Computed values

Task: estimate the rev-vdW-DF2 result for trigonal SnHfS2Te2 in P-3m1 (+1% biaxial strain in the (0001) plane).
Answer: atomic volume 26.4 Å³/atom

Task: estimate the SCAN+rVV10 result for cubic ordered Ba0.5Sr0.5Ta0.5Nb0.5O3 in F-43m.
Answer: atomic volume 13.3 Å³/atom

Q: What does SevenNet-l3i5 (machine-learned potential) give for cubic Mn4WHf in F-43m?
A: The atomic volume is 13.4 Å³/atom.

Task: estimate the Stillinger-Weber (force field) result for cubic ordered Cd0.25Hg0.75S in P-43m (-1.5% biaxial strain in the (110) plane).
Answer: atomic volume 24.6 Å³/atom

Task: estimate the PET-OMAD-S (machine-learned potential) result for orthorhombic Al5Cu6Ta in Cmmm (+1.6% biaxial strain in the (001) plane).
Answer: atomic volume 13.5 Å³/atom

Task: estimate the MACE-MPA-0 (machine-learned potential) result for RuCo4Al5 in Cmmm.
Answer: atomic volume 12.0 Å³/atom

Task: estimate the PET-OMat-S (machine-learned potential) result for trigonal Si5Ge6C in P3m1.
Answer: atomic volume 20.4 Å³/atom

Q: What does DFT-r2SCAN give for KBaAgHfS4 in P-42c?
A: The atomic volume is 27.7 Å³/atom.

Q: What does DFT-r2SCAN give for B11 AuTi in P4/nmm?
A: The atomic volume is 16.9 Å³/atom.
As measured, AuTi (Pm-3m) has a volume of 17.23 Å³/atom (diffraction).

Q: What does DFT-HSE06 give for tetragonal ordered AlP0.2Sb0.8 in I-4 (at 4.5 GPa)?
A: The atomic volume is 25.6 Å³/atom.

Task: estimate the mBEEF result for CsLuS2 in R-3m.
Answer: atomic volume 28.5 Å³/atom

Q: What does DFT-HSE06 give for cubic PdCs2F6 in Fm-3m?
A: The atomic volume is 21.1 Å³/atom.
Experimentally, it has a volume of 20.25 Å³/atom (diffraction).

Q: What does DFT-PBEsol give for tetragonal Ag5MgBaP2 in P4/mmm?
A: The atomic volume is 19.3 Å³/atom.

Task: estimate the HSE06+D3 result for C24H18N6 in P-1.
Answer: atomic volume 10.0 Å³/atom
As measured, it has a volume of 10.20 Å³/atom (298 K, diffraction).

Q: What does MACE-MPA-0 (machine-learned potential) give for Ca2SiTe4 in Cmmm?
A: The atomic volume is 35.1 Å³/atom.

Task: estimate the DFT (LDA) result for orthorhombic CoFeCrYC in Pmmm (-4.5% biaxial strain in the (001) plane) (remark: doubtful).
Answer: atomic volume 10.9 Å³/atom